With DFT-LDA, we obtain for zinc-blende AlAs [No. 216] a computed E_g of 1.36 eV. Experimentally, it has a band gap of 2.2 eV (zinc blende, 300 K). Calculations on S2Se4Sn3 [No. 164] (+4.5% biaxial strain in the (0001) plane, other dimensions held) with HSE12s yield a computed E_g of 1.51 eV. Calculations on HgMg3Te4 [No. 215] with AM05 yield a computed min. direct gap of 1.531 eV. With r2SCAN meta-GGA, we obtain for CPTi2 [No. 194] a crystal density of 4.567 g cm⁻³, a mean nearest-neighbour distance of 2.261 Å, an a-axis lattice constant of 3.198 Å, a unit-cell parameter c of 11.39 Å and a mean bond length between the Ti site and its 3 nearest neighbours of 2.181 Å. Calculations on SSeZn2 [No. 115] with DFT (PBEsol) (remark: doubtful: two programs disagree under PBEsol) yield a κ_ph ∥ c at 300 K of 17.07 W m⁻¹ K⁻¹. Calculations on Cu2GaInO4 [No. 58] with r2SCAN meta-GGA yield an electron effective mass m* of 0.49 m_0. With HSE06 hybrid DFT, we obtain for Ge4Sn [No. 74] (+2.4% biaxial strain in the (100) plane, other dimensions held) a computed E_g of 0.00 eV. With r2SCAN meta-GGA, we obtain for Al2CNTa4 [No. 164] an a-axis lattice constant of 3.015 Å, a unit-cell parameter c of 14.22 Å, a crystal density of 11.93 g cm⁻³ and a mean nearest-neighbour distance of 2.343 Å. Calculations on Ge2Se8SiSn [No. 81] with LAK (remark: doubtful: it includes the strain energy of another functional's geometry) yield a ΔH_f of -0.34 eV/atom. Calculations on AlLiS2 [No. 122] with DFT (PBEsol) yield an ε(0) of 6.9. Calculations on tetragonal BaO4W (+2% biaxial strain in the (001) plane) with DD-r2SCANH yield a computed min. direct gap of 7.948 eV. Calculations on AsBiPSbTi4 [No. 10] (+3% biaxial strain in the (001) plane, other dimensions held) with HSE06 hybrid DFT yield an electronic DOS in a window of about ±0.2 eV centered on the Fermi energy of 0.414 states/eV per atom, an energy difference ΔE with respect to the unstrained lattice of 25.24 meV per atom and an avg. in-plane stress (+ = tension) of 6.735 GPa. Calculations on CdCu2S4Ti [No. 121] with PET-MAD-S 1.6 (machine-learned potential) yield a shear modulus (VRH average) of 18.46 GPa, a modulus of elasticity (Hill average) of 51.37 GPa, a C11 of 93.83 GPa, a C12 of 74.12 GPa, a C13 of 69.89 GPa and a C33 of 93.02 GPa. With HISS, we obtain for Ba3S8Si2Sr [No. 5] a computed E_g of 4.56 eV. With MACE-MPA-0 (machine-learned potential), we obtain for CoHfMoTi [No. 99] (on the lattice of HfTiMoPt) a min. optical phonon freq. at Γ (imag. as negative) of 79.90 cm-1. Calculations on hcp Ag [No. 194] (-1% biaxial strain in the (11-20) plane) with DFT-LDA yield a min. optical phonon freq. at Γ (imag. as negative) of 71.96 cm-1. With DFT (PBEsol), we obtain for Au3Ag2In [P-6m2] a volume of 17.7 Å^3/atom. With MACE-MPA-0 (machine-learned potential), we obtain for Cd3Se4Sn [No. 121] (-1% uniaxial strain along [100]) a volume of 32.5 Å^3/atom. Calculations on Cd2GeP4Si [No. 82] with r2SCAN+SOC yield an orientationally averaged effective hole mass (harmonic average) of 0.267 m_0. Calculations on HfTiZr6Pd4 [I4mm] with r2SCAN meta-GGA yield a ΔH_f of -0.49 eV/atom. With r2SCAN meta-GGA, we obtain for F6FeMg [No. 148] (+2.4% biaxial strain in the (0001) plane) (remark: doubtful: two programs disagree under PBEsol) a volume of 12.5 Å^3/atom. With PBEsol+DMFT, we obtain for Ba2FeO6Ta [No. 225] (on the lattice of Ba2AlTaO6) a largest long-lived d-shell local moment in the paramagnetic state of 4.678 μB and a largest instantaneous d-shell magnetic moment of 4.708 μB. Calculations on PdRu7 [No. 229] with HSE06 hybrid DFT yield an electronic DOS in a window of about ±0.2 eV centered on the Fermi energy of 1.254 states/eV per atom. With SevenNet-0 (machine-learned potential), we obtain for ScSe [No. 216] a volume of 27.7 Å^3/atom. In the lab, ScSe (Fm-3m) shows a volume of 20.09 Å³/atom (diffraction).